Simulation summary

Within PBEsol, at 300 K with vibrations, hexagonal Zr₂SnB₂ [P-6m2, hexagonal] is found to have an atomic volume at room temperature with phonon contributions (PBEsol) of 14.93 Å³/atom.

AlB2-type NbB2 [P6/mmm] was studied in PBEsol, at 300 K with vibrations, where its atomic volume at room temperature with phonon contributions (PBEsol) equals 9.19 Å³/atom.

tetragonal LiGe [I4₁/a, tetragonal] was studied in PBEsol, at 300 K with vibrations, where its atomic volume at room temperature with phonon contributions (PBEsol) equals 17.22 Å³/atom. Measurements on LiGe (I41/a) find a volume of 17.23 Å³/atom (293 K, diffraction).

Pd3Tl2Te2 [R-3m] was studied in PBEsol, at 300 K with vibrations, where its atomic volume at room temperature with phonon contributions (PBEsol) equals 22.42 Å³/atom.

Within PBEsol, at 300 K with vibrations, tetragonal Al₄Si₇P₅ [P-4m2, tetragonal] is found to have an atomic volume at room temperature with phonon contributions (PBEsol) of 20.11 Å³/atom.

D024 TiPt₃ [P6₃/mmc, hexagonal] was studied in PBEsol, at 300 K with vibrations, where its atomic volume at room temperature with phonon contributions (PBEsol) equals 14.95 Å³/atom. In the lab, TiPt3 (P-3m1) shows a volume of 14.61 Å³/atom (diffraction).

Within PBEsol, at 300 K with vibrations, tetragonal YAu₂Si₂ [I4/mmm, tetragonal] is found to have an atomic volume at room temperature with phonon contributions (PBEsol) of 18.24 Å³/atom.

Within PBEsol, at 300 K with vibrations, cubic TaO [Pm-3m, cubic] is found to have an atomic volume at room temperature with phonon contributions (PBEsol) of 12.36 Å³/atom. In the lab, TaO (Fm-3m) shows a volume of 10.81 Å³/atom (diffraction).